Computed values

| compound | symmetry | system | functional | remark | result | measured |
|---|---|---|---|---|---|---|
| ordered Si0.5Ge0.5 | Pmm2, orthorhombic | +1.5% equibiaxial strain in (001) | LDA | - | unit-cell parameter a 3.965 Å; b 11.88 Å; unit-cell parameter c 5.427 Å; calculated density 3.925 g/cm3; average nearest-neighbor distance ⟨d_NN⟩ 2.383 Å; shortest bond length from Ge to its first coordination sphere 2.395 Å | - |
| NdOBr | Cmme | -0.75% uniaxial strain along [100] | PBEsol | - | unit-cell parameter a 5.605 Å; b 5.590 Å; unit-cell parameter c 7.570 Å; calculated density 6.725 g/cm3; average nearest-neighbor distance ⟨d_NN⟩ 2.596 Å; shortest bond length from O to its first coordination sphere 2.307 Å | - |
| MgAl2SnO6 | P-3m1 | -1% biaxial strain in the (0001) plane | PBE+D3(BJ) | - | unit-cell parameter a 3.069 Å; unit-cell parameter c 13.73 Å; calculated density 4.345 g/cm3; average nearest-neighbor distance ⟨d_NN⟩ 1.884 Å; shortest bond length from Mg to its first coordination sphere 2.089 Å; first-shell Mg bond distance (max.) 2.089 Å | - |
| ScPb2NbO6 | Pmm2 | - | PBE | - | unit-cell parameter a 4.014 Å; b 8.098 Å; unit-cell parameter c 4.441 Å; calculated density 7.458 g/cm3; average nearest-neighbor distance ⟨d_NN⟩ 2.041 Å | - |
| Ta2NbW2C5 | R-3m, rhombohedral | +3% equibiaxial strain in (0001) | PBEsol | - | unit-cell parameter a 3.207 Å; unit-cell parameter c 37.28 Å; calculated density 13.24 g/cm3; average nearest-neighbor distance ⟨d_NN⟩ 2.217 Å; shortest bond length from C to its first coordination sphere 2.190 Å; first-shell C bond distance (max.) 2.256 Å | - |
| B2 CoFe | Pm-3m | - | PBEsol | - | unit-cell parameter a 2.799 Å; calculated density 8.692 g/cm3; average nearest-neighbor distance ⟨d_NN⟩ 2.424 Å; min. NN distance for Co 2.424 Å | a = 2.85 Å (simple cubic), density = 8.2 g/cm³ (wairauite) |
| GeSc2Se2Te2 | I-4m2, tetragonal | +1.6% equibiaxial strain in (001) | PBEsol | - | unit-cell parameter a 5.678 Å; unit-cell parameter c 11.38 Å; calculated density 5.213 g/cm3; average nearest-neighbor distance ⟨d_NN⟩ 2.773 Å; shortest bond length from Ge to its first coordination sphere 2.842 Å; first-shell Ge bond distance (max.) 2.881 Å | - |
| W2MoReSe8 | P3m1, trigonal | external pressure of 4 GPa | PBE+D3(BJ) | - | unit-cell parameter a 3.225 Å; unit-cell parameter c 24.58 Å; calculated density 9.613 g/cm3; average nearest-neighbor distance ⟨d_NN⟩ 2.515 Å | - |
| InGaN2 | Pmc21 | -1.5% uniaxial strain along [010] | PBEsol | - | unit-cell parameter a 3.357 Å; b 5.756 Å; unit-cell parameter c 5.468 Å; calculated density 6.680 g/cm3; average nearest-neighbor distance ⟨d_NN⟩ 1.994 Å; shortest bond length from N to its first coordination sphere 1.934 Å | - |
| ordered Zr0.5Ti0.5O2 | C2/m, monoclinic | -1.5% equibiaxial strain in (001) | PBE | - | unit-cell parameter a 10.82 Å; b 3.859 Å; unit-cell parameter c 7.888 Å; calculated density 4.349 g/cm3; average nearest-neighbor distance ⟨d_NN⟩ 1.979 Å; shortest bond length from Ti to its first coordination sphere 1.951 Å | unstrained Zr0.5Ti0.5O2 (orthorhombic, Pbcn): density = 5.15 g/cm³ (theoretical density from unit cell) |
| TiMoN2 | P-6m2, hexagonal | +1.6% equibiaxial strain in (0001) | PBE | - | unit-cell parameter a 2.912 Å; unit-cell parameter c 5.546 Å; calculated density 7.004 g/cm3; average nearest-neighbor distance ⟨d_NN⟩ 2.170 Å; shortest bond length from Mo to its first coordination sphere 2.161 Å; first-shell Mo bond distance (max.) 2.161 Å | - |
| ScBi2FeO6 | R3 | +1.5% uniaxial strain along [0001] | PBEsol | not the ground state | unit-cell parameter a 5.627 Å; unit-cell parameter c 14.28 Å; calculated density 7.821 g/cm3; average nearest-neighbor distance ⟨d_NN⟩ 2.053 Å; shortest bond length from Fe to its first coordination sphere 1.950 Å; first-shell Fe bond distance (max.) 2.157 Å | - |
| CoBi2O4 | P42/mbc, tetragonal | - | PBE+U | - | unit-cell parameter a 8.527 Å; unit-cell parameter c 6.472 Å | - |
| Ta3W2C5 | I4/mmm, tetragonal | external pressure of 2 GPa | PBE | - | unit-cell parameter a 3.131 Å; unit-cell parameter c 22.20 Å; calculated density 14.82 g/cm3; average nearest-neighbor distance ⟨d_NN⟩ 2.204 Å; shortest bond length from Ta to its first coordination sphere 2.192 Å; first-shell Ta bond distance (max.) 2.256 Å | - |
| cubic CsPbBr3 | - | external pressure of 1 GPa | PBE | - | unit-cell parameter a 5.914 Å; calculated density 4.654 g/cm3; average nearest-neighbor distance ⟨d_NN⟩ 3.202 Å; shortest bond length from Pb to its first coordination sphere 2.957 Å; first-shell Pb bond distance (max.) 2.957 Å; relative volume change -4.679 % | CsPbBr3 (cubic perovskite, Pm-3m) at ambient pressure: a = 5.874 Å; CsPbBr3 (orthorhombic, Pnma) at ambient pressure: density = 4.87 g/cm³ (300 K) |
| ordered Si0.5Ge2.5N4 | Pm, monoclinic | -3% equibiaxial strain in (001) | r2SCAN | - | unit-cell parameter a 7.724 Å; b 2.962 Å; unit-cell parameter c 8.058 Å; calculated density 5.158 g/cm3; average nearest-neighbor distance ⟨d_NN⟩ 1.784 Å; shortest bond length from Si to its first coordination sphere 1.731 Å | - |
| NbW3S8 | - | sheet, +1.2% uniaxial strain along a shortest lattice vector | PBEsol | - | unit-cell parameter a 3.233 Å; b 11.04 Å; average nearest-neighbor distance ⟨d_NN⟩ 2.400 Å; out-of-plane distance between the outermost atoms 3.121 Å; shortest bond length from Nb to its first coordination sphere 2.437 Å; first-shell Nb bond distance (max.) 2.464 Å | - |
| CsSrBr3 | Pnma, orthorhombic | - | PBE | - | unit-cell parameter a 8.552 Å; b 11.92 Å; unit-cell parameter c 8.320 Å; calculated density 3.606 g/cm3; average nearest-neighbor distance ⟨d_NN⟩ 3.184 Å; shortest bond length from Cs to its first coordination sphere 3.694 Å | - |
| BN | P-6m2, hexagonal | +1% equibiaxial strain in (0001) | rev-vdW-DF2 | - | unit-cell parameter a 2.537 Å; unit-cell parameter c 6.520 Å; calculated density 2.267 g/cm3; average nearest-neighbor distance ⟨d_NN⟩ 1.465 Å; shortest bond length from B to its first coordination sphere 1.465 Å; first-shell B bond distance (max.) 1.465 Å | unstrained BN (zincblende, F-43m): density = 3.45 g/cm³ (298 K); unstrained BN (α-BN, graphite type, P-6m2): a = 2.504, c = 6.674 Å |
| hcp Tb | P63/mmc | - | PBEsol | - | unit-cell parameter a 3.469 Å; unit-cell parameter c 5.576 Å; calculated density 9.082 g/cm3; average nearest-neighbor distance ⟨d_NN⟩ 3.433 Å | a = 3.601, c = 5.693 Å (α (hcp), 293 K), density = 8.27 g/cm³ (hcp) |
| ScFe3Mn3Sn6 | P6mm, hexagonal | +0.75% equibiaxial strain in (0001) | PBE | - | unit-cell parameter a 5.447 Å; unit-cell parameter c 8.926 Å; calculated density 7.889 g/cm3; average nearest-neighbor distance ⟨d_NN⟩ 2.748 Å; shortest bond length from Sn to its first coordination sphere 2.705 Å; first-shell Sn bond distance (max.) 3.034 Å | - |
| Al7P3As4 | C2, monoclinic | -2% equibiaxial strain in (001) | PBE | - | unit-cell parameter a 12.34 Å; b 5.521 Å; unit-cell parameter c 9.052 Å; calculated density 3.166 g/cm3; average nearest-neighbor distance ⟨d_NN⟩ 2.391 Å; shortest bond length from As to its first coordination sphere 2.444 Å | - |
| Pb2ZrTiO6 | I4mm, tetragonal | -0.75% equibiaxial strain in (001) | PBEsol | - | unit-cell parameter a 5.626 Å; unit-cell parameter c 8.395 Å; calculated density 8.117 g/cm3; average nearest-neighbor distance ⟨d_NN⟩ 2.042 Å; shortest bond length from Zr to its first coordination sphere 1.944 Å; first-shell Zr bond distance (max.) 2.390 Å | - |
| Sn4SiC3 | Pmm2, orthorhombic | external pressure of 2 GPa | rVV10 | - | unit-cell parameter a 3.006 Å; b 3.514 Å; unit-cell parameter c 14.31 Å; calculated density 5.922 g/cm3; average nearest-neighbor distance ⟨d_NN⟩ 2.227 Å; shortest bond length from Sn to its first coordination sphere 2.117 Å | - |
| ordered SnS1.25Se0.75 | Cm, monoclinic | uniaxial strain ∥ [010]: -2.4% | PBEsol | - | unit-cell parameter a 12.91 Å; b 7.238 Å; unit-cell parameter c 7.470 Å; calculated density 5.041 g/cm3; average nearest-neighbor distance ⟨d_NN⟩ 2.596 Å; shortest bond length from Se to its first coordination sphere 2.673 Å | - |
| SnCdSe2 | - | two-dimensional crystal, uniaxial strain of +3% parallel to the shortest primitive vector | r2SCAN | - | unit-cell parameter a 4.147 Å; b 11.16 Å; average nearest-neighbor distance ⟨d_NN⟩ 2.637 Å; out-of-plane distance between the outermost atoms 3.319 Å; shortest bond length from Se to its first coordination sphere 2.606 Å; first-shell Se bond distance (max.) 2.810 Å | - |
| trigonal GeSb4Te7 | - | uniaxial strain ∥ [0001]: -0.5% | rev-vdW-DF2 | - | unit-cell parameter a 4.315 Å; unit-cell parameter c 23.50 Å; calculated density 6.364 g/cm3; average nearest-neighbor distance ⟨d_NN⟩ 3.033 Å; shortest bond length from Sb to its first coordination sphere 3.025 Å; first-shell Sb bond distance (max.) 3.193 Å | unstrained GeSb4Te7 (hexagonal, P-3m1): a = 4.21, c = 23.65 Å; unstrained GeSb4Te7 (trigonal, P-3m1): density = 6.503 g/cm³ (calculated from lattice parameters) |
| Co2PdFe | P21/m, monoclinic | -2.25% equibiaxial strain in (001) | PBEsol | - | unit-cell parameter a 5.042 Å; b 2.535 Å; unit-cell parameter c 7.708 Å; calculated density 9.981 g/cm3; average nearest-neighbor distance ⟨d_NN⟩ 2.458 Å; shortest bond length from Fe to its first coordination sphere 2.456 Å | - |
| PtAuSn8 | C222 | +1.2% biaxial strain in the (010) plane | PBE | - | unit-cell parameter a 6.714 Å; b 11.66 Å; unit-cell parameter c 6.643 Å; calculated density 8.565 g/cm3; average nearest-neighbor distance ⟨d_NN⟩ 2.853 Å; shortest bond length from Au to its first coordination sphere 2.936 Å | - |
| Zr2Sn2SSe7 | Cm, monoclinic | -3% equibiaxial strain in (100) | PBE+D3(BJ) | - | unit-cell parameter a 25.26 Å; b 3.634 Å; unit-cell parameter c 6.481 Å; calculated density 5.774 g/cm3; average nearest-neighbor distance ⟨d_NN⟩ 2.646 Å; shortest bond length from S to its first coordination sphere 2.492 Å | - |
| Ga3AsP2O12 | C2, monoclinic | +1.6% equibiaxial strain in (001) | r2SCAN | - | unit-cell parameter a 8.774 Å; b 4.971 Å; unit-cell parameter c 11.12 Å; calculated density 3.682 g/cm3; average nearest-neighbor distance ⟨d_NN⟩ 1.625 Å; shortest bond length from O to its first coordination sphere 1.528 Å | - |
| SnSe2O6 | Pa-3, cubic | - | r2SCAN | - | unit-cell parameter a 8.231 Å; calculated density 4.438 g/cm3; average nearest-neighbor distance ⟨d_NN⟩ 1.751 Å; shortest bond length from O to its first coordination sphere 1.713 Å; first-shell O bond distance (max.) 1.713 Å | a = 8.172 Å (single crystal, single-crystal X-ray diffraction), density = 4.534 g/cm³ (α, cubic, single crystal, calculated from X-ray cell) |